Calculated properties

Crystal & Symmetry & Case & experiment & Functional & Remark & Result \\
\hline
tin zinc oxide Sn3Zn2O5 & R-3m, #166 & - & - & PBE & - & formation energy -0.89 eV per atom \\
strontium hafnium titanium oxide Sr2HfTiO6 & Pmm2, #25 & (001)-plane biaxial strain: +3%, cell clamped out of plane & - & PBE & - & hole mass (harmonic mean over directions) 1.466 m_e \\
In4TeSeS2 & P3m1, #156 & ordered P3m1 structure with 12% unlike-atom pairs & - & PBE+D3(BJ) & - & lattice constant a 4.033 Å; lattice constant c 33.21 Å; density 5.181 g/cm³; mean distance to the nearest neighbour 2.649 Å \\
WMoSe3Te & P3m1 & -0.75% uniaxial strain along [11-20] & - & LDA & - & calculated smallest direct gap 0.926 eV \\
ordered RuGe0.5Si0.5 & P21, #4 & uniaxially strained by -1.5% along [010] & unstrained RuGe0.5Si0.5 (alloy, P213): band gap = 0.2 eV (electrical transport) & HSE06 & doubtful: the step to a band edge, which was taken from another method's bands, may not hold here & calculated band gap 0.52 eV \\
PtIrGe & F-43m & - & - & LDA & doubtful: it includes the strain energy of another functional's geometry & formation energy -0.25 eV per atom \\
α-lithium aluminum oxide & - & uniaxially strained by +1.6% along [1-100] & - & rigid-ion Morse (force field) & - & energy relative to the unstrained cell 2.152 meV/atom; uniaxial stress, positive in tension 5.373 GPa \\
SbScAl2O6 & R3, #146 & - & - & revPBE & doubtful: it includes the strain energy of another functional's geometry & formation energy -2.42 eV per atom \\
SnS & - & sheet, on the lattice of SnSe & - & HSE06@PBE & - & ionization potential 5.10 eV \\
aluminum calcium sulfide Al2CaS4 & Fd-3m, #227 & - & - & PBE & - & volume 21.3 Å³ per atom \\
CuInF4 & Cmmm & - & - & r²SCAN & doubtful: it includes the strain energy of another functional's geometry & formation energy -2.15 eV per atom \\
Ru3RhN & Pm-3m & - & - & PBE & - & formation energy 0.29 eV per atom \\
ordered In0.5Ga1.5O3 & R3, #146 & - & - & GFN1-xTB (tight binding) & - & volume 11.1 Å³ per atom \\
wurtzite mercuric telluride & P63mc, #186 & from an initial WZ structure & HgTe (F-43m): Poisson's ratio = 0.35 (290 K, Hill average from single-crystal stiffnesses), longitudinal speed of sound = 2.76 km/s (298 K); HgTe (zinc blende, F-43m): Debye temperature = 142 K (from elastic constants) & MACE-MPA-0 (machine-learned potential) & - & elastic constant C44 11.32 GPa; Poisson's ratio (Hill average) 0.333; longitudinal speed of sound in a polycrystal 2.678 km/s; transverse speed of sound in a polycrystal 1.340 km/s; elastic Debye temperature 134.2 K \\
α-lanthanum dicarbide & - & - & band gap = 0 eV (tI6 (CaC2 type), a metal, no gap) & revPBE+D3(BJ) & - & calculated band gap 0.00 eV \\
KLa2TaO6 & P21/c & - & - & PBEsol & - & formation energy -3.12 eV per atom \\
FeNi intermetallic & Pm-3m, #221 & - & - & PET-OMat-S (machine-learned potential) & without LO-TO splitting & highest zone-center phonon frequency 223 cm⁻¹ \\
LAO (LaAlO3) & P-3m1, #164 & - & LaAlO3 (Pm-3m): volume = 11.08 Å³/atom (diffraction) & PBEsol & - & volume 12.5 Å³ per atom \\
CoCuZnAl intermetallic & P4mm, #99 & 8 GPa & - & PBE & - & net magnetic moment 0.04 μB per atom \\
ZrGe2N4 & R3m, #160 & +3% uniaxial deformation along [0001], cell otherwise fixed & - & WC & - & calculated band gap 0.60 eV \\
hafnium niobium carbide HfNbC2 & P4/mmm, #123 & - & - & PBEsol & - & elastic Debye temperature 644.7 K \\
InS & P63/mmc & at 2 GPa & - & PBE+D3(BJ) & - & elastic constant C33 69.67 GPa; elastic constant C44 14.63 GPa \\
InGa3P4 & Amm2 & - & - & SevenNet-0 (machine-learned potential) & - & lowest optical phonon at the zone centre (negative if imaginary) 60.99 cm⁻¹ \\
Al7As4Sb3 & R3m, #160 & +0.5% equibiaxial strain in (0001) & - & PBE & - & calculated smallest direct gap 0.480 eV \\